First-principles data

With SCAN, we obtain for ZrTiSe4 (space group P-4m2) a theoretical smallest direct gap of 0.356 eV.
Calculations on AlBN2 (space group R3m, rhombohedral) ((0001) plane strained biaxially by -1%) with GGA-PBE yield a theoretical smallest direct gap of 3.923 eV.
Calculations on Ga2AlP2As (space group Imm2, orthorhombic) with SCAN yield a theoretical smallest direct gap of 2.115 eV.
With LDA, we obtain for MgCdTe2 (space group I-42d, tetragonal) a theoretical smallest direct gap of 1.608 eV.
With PW91, we obtain for cubic BaZrO3 (under uniaxial strain of -0.5% in the [111] direction) a theoretical smallest direct gap of 3.360 eV. In experiments on unstrained BaZrO3 (cubic perovskite, Pm-3m), the smallest direct gap is 5.3 eV (Γ-Γ).
Calculations on PbTiO4 (space group Cmmm, orthorhombic) (with the lattice vectors of PbGeO4) with LDA (VWN) yield a theoretical smallest direct gap of 1.088 eV.
Calculations on a nanosheet of CuAlTe2 (+6% in-plane uniaxial strain perpendicular to the shortest lattice vector) with HSEsol yield a theoretical smallest direct gap of 1.331 eV.
With RPBE, we obtain for HfGeSi4N8 (space group Pm, monoclinic) (under uniaxial strain of +1.5% in the [010] direction) a theoretical smallest direct gap of 2.976 eV.
With optB88-vdW, we obtain for Rb5Cl3Br2 (space group Immm, orthorhombic) a theoretical smallest direct gap of 4.466 eV.
Calculations on tetragonal AgI (space group P4/nmm, tetragonal) (+3% biaxial strain parallel to (001), zero out-of-plane strain) with PBE+D3(BJ) yield a theoretical smallest direct gap of 1.360 eV. Experimentally, unstrained AgI (P63mc) has a band gap of 2.8 eV.
With LDA, we obtain for Sn3GeSi2N8 (space group Pm) (+0.75% biaxial strain in the (100) plane) a theoretical smallest direct gap of 1.432 eV.
Calculations on Al3BN4 (space group P-43m, cubic) ((001) plane strained biaxially by +1.2%) with GW (G0W0@PBEsol) yield a theoretical smallest direct gap of 4.534 eV.
With HSE06@PBE, we obtain for a nanosheet of Bi2SeTe2 (-1% in-plane uniaxial strain perpendicular to the shortest lattice vector) a theoretical smallest direct gap of 1.756 eV.
With HSE, we obtain for a nanosheet of MgO a theoretical smallest direct gap of 4.907 eV.
With rVV10, we obtain for Pb2SnI6 (space group P-3m1, trigonal) ((0001) plane strained biaxially by +3%) a theoretical smallest direct gap of 1.742 eV.
Calculations on TaPV2O10 (space group P4, tetragonal) with GGA-PBE yield a theoretical smallest direct gap of 1.475 eV.
Calculations on wurtzite BN with LDA yield a theoretical smallest direct gap of 8.131 eV. In experiments on BN (hexagonal layered, P63/mmc), the smallest direct gap is 6.36 eV (film, 300 K, photocurrent excitation spectroscopy).
With GGA-PBEsol, we obtain for Ba2AlTaO6 (space group P4/mmm, tetragonal) (with the lattice vectors of Ba2FeTaO6) a theoretical smallest direct gap of 1.506 eV.
Calculations on CuMn2AsSe4 (space group Cm, monoclinic) with LDA yield a theoretical smallest direct gap of 0.213 eV.
Calculations on NaCl-type KF with GW (G0W0@PBE) yield a theoretical smallest direct gap of 10.27 eV. Experimentally, KF (Fm-3m) has a band gap of 10.9 eV (rocksalt, 80 K, direct, Γ15(3/2)-Γ1 interband threshold, optical absorption).
With GGA-PBE, we obtain for InAl2BN4 (space group Pm) a theoretical smallest direct gap of 2.186 eV.
With GGA-PBE, we obtain for SnSiO4 (space group P21, monoclinic) (+1.6% biaxial strain parallel to (100), zero out-of-plane strain) a theoretical smallest direct gap of 2.779 eV.
Calculations on Zr3Ge3N8 (space group R3, rhombohedral) ((0001) plane strained biaxially by -1%) with HSE06@PBE yield a theoretical smallest direct gap of 3.562 eV.
With GLLB-SC, we obtain for Hf3SnO8 (space group Amm2, orthorhombic) a theoretical smallest direct gap of 5.588 eV.